Simulation summary

Formula	Symmetry	System	Method	Remark	Electron work function [eV]	observed
Ta2HfSi6	-	thin (001)-oriented layer, about 13 Å thick ({0001} on the underlying hexagonal axes), with V for the outermost Si	PBEsol	-	5.1	-
HfTiSi2	Pmc21	(010) surface, 5.1 Å film	LDA	-	4.4	-
MoSeTe	Pmn21	sheet, 3 layers	PBE+D3(BJ)	doubtful	4.3	-
L10 FeNi(1 1 0) slab	P4/mmm, no. 123	8.7 Å film	LDA	-	5.0	-
Hf2TaC3	C2/m	(100) surface, 6.8 Å film	PBEsol	-	3.7	-
MoAl(1 0 0) slab	Cmmm, no. 65	9.9 Å film	PBE	-	3.9	-
NiPdGeSi(0 1 0) slab	Pmn21, no. 31	16.6 Å film	LDA	-	5.0	-
bcc Fe(0 0 1) slab	Im-3m, no. 229	21.2 Å film	r2SCAN+rVV10	-	3.8	work function = 4.67 eV ((001) face)
RhO2(0 0 1) slab	P42/mnm, no. 136	4.6 Å film	PBE	-	5.2	-
TaAs2	C2/m	(001) surface, 13.5 Å film	PW91	-	4.9	-
B3As2Sb(11-20) slab	P3m1, no. 156	5.2 Å film	revTPSS	-	5.2	-
Ni2GeSi(0 1 0) slab	Pmc21, no. 26	16.9 Å film	revPBE	-	4.0	-
CuCa2O2Br2	-	Te substitutional on Br in a sheet, 1 in 8	r2SCAN+SOC	doubtful	5.7	-
Sn2Zr2SSe7	Cm, no. 8	free-standing 2D crystal, 1 layer	LDA	-	6.1	-
Zr2HfN3(10-10) slab	P-3m1, no. 164	8.3 Å film	PBEsol	-	3.8	-
HfTiNbN3	Imm2	(010) surface, 6.5 Å film	vdW-DF	-	2.5	-
CoFe	P2/c	(001) surface, 5.7 Å film	PBEsol	-	4.5	-
ZnPdZr2(1 1 0) slab	P4/mmm, no. 123	9.5 Å film	PBE	-	4.2	-
CuAg2Co(1 1 0) slab	P4mm, no. 99	5.8 Å film	PBE	-	4.3	-
Ba2N(11-20) slab	R-3m, no. 166	9.9 Å film	PBEsol	-	2.2	-
NbTiO4	-	thin (100)-oriented layer, about 10 Å thick ({110} on the underlying tetragonal axes), with S for the outermost O	PBEsol+U	-	5.3	-
ZrNBr	-	C substituting for N in a sheet, 1 in 8	PBE	-	6.4	-
TiMoSi2	P21/m	(110) surface, 9.2 Å film	vdW-DF-cx	-	3.9	-
TaAsP	-	thin (100)-oriented layer, about 12 Å thick (on the ordered crystal's own axes), with Bi for the outermost As	r2SCAN	-	4.5	-
GeO2(0 0 1) slab	I41/amd, no. 141	9.1 Å film	PBE+D3(BJ)	-	6.6	GeO2 (rutile, P42/mnm): work function = 5.5 eV
W2MoSi6	C222	(001) surface, 19.8 Å film	PBEsol	-	4.3	-
NiPdCoMn(1 1 0) slab	Pmm2, no. 25	6.3 Å film	BLYP	-	4.2	-
RhRuO4(0 0 1) slab	P21/c, no. 14	5.1 Å film	r2SCAN+rVV10	-	5.5	-
Co2AsI(11-20) slab	P-6m2, no. 187	5.4 Å film	PBE	-	4.8	-
PdRuSi4(11-20) slab	R-3m, no. 166	6.1 Å film	r2SCAN	-	4.7	-
NiCoSi4(1 1 0) slab	I41/amd, no. 141	5.7 Å film	LDA	-	5.1	-
orthorhombic TiNiSi	Pnma	(100) surface, 9.1 Å film	PBE	-	4.8	-